{"formula": "tetragonal cobalt antimonate (CoSb2O6)", "sg": "No. 136", "xc": "r2SCAN0", "remark": "in its own antiferromagnetic order", "total magnetic moment per atom [μB/atom]": 0.00}
{"formula": "monoclinic CuNb3O8", "sg": "No. 14", "xc": "DFT-PBE", "E_form [eV/atom]": -2.33}
{"formula": "1T-chromium ditelluride", "xc": "r2SCAN+D4", "m_spin(Cr) [μ_B]": 2.96}
{"formula": "AgAsSe2", "sg": "R-3m", "xc": "optB86b-vdW", "cell length a [Å]": 3.903, "c [Å]": 19.399, "experiment": "a = 3.915, c = 20.376 Å (diffraction)"}
{"formula": "orthorhombic Cu3SbSe3", "sg": "No. 62", "xc": "rev-vdW-DF2", "cell length a [Å]": 7.935, "cell parameter along the b axis [Å]": 10.459, "c [Å]": 6.963, "experiment": "a = 7.981, b = 10.604, c = 6.834 Å (powder, X-ray diffraction, on the paper's own axes)"}
{"formula": "monoclinic Cs2SnP2Se6", "sg": "No. 14", "xc": "DFT (r2SCAN)", "computed VBM–CBM gap [eV]": 2.27, "experiment": "band gap = 2.06 eV (monoclinic)"}
{"formula": "orthorhombic Cs4Ge(P2Se6)2", "sg": "No. 29", "case": "r2SCAN+rVV10 optimized structure", "xc": "G0W0 from r2SCAN, plus r2SCAN's shift by spin-orbit coupling", "computed minimum vertical gap between the valence and conduction bands [eV]": 2.69}
{"formula": "dwornikite (NiSO4·H2O)", "xc": "vdW-DF-cx", "bulk modulus K [GPa]": 70, "experiment": "bulk modulus = 60 GPa (monoclinic kieserite type (alpha), high-pressure crystallography)"}
{"formula": "cubic magnesium silicide", "xc": "vdW-DF-cx", "ωTO(Γ) [cm⁻¹]": 277, "experiment": "zone-centre TO phonon = 271 cm⁻¹ (300 K, dispersive Fourier reflection spectroscopy)"}
{"formula": "CsH2PO4", "sg": "P21/m", "xc": "PBE+D3", "C33 [GPa]": 35.8, "C44 [GPa]": 9.4, "C66 [GPa]": 7.4}
{"formula": "orthorhombic gadolinium orthoferrite", "xc": "PET-OMat, Reuss's bound at 300 K, on a structure that the potential relaxed and DFT didn't", "bulk modulus K [GPa]": 165, "experiment": "bulk modulus = 182 GPa (GdFeO3-type perovskite, isothermal, from high-pressure compression)"}
{"formula": "calcite-type vanadium borate", "xc": "B3LYP", "m_spin(V) [μ_B]": 1.61}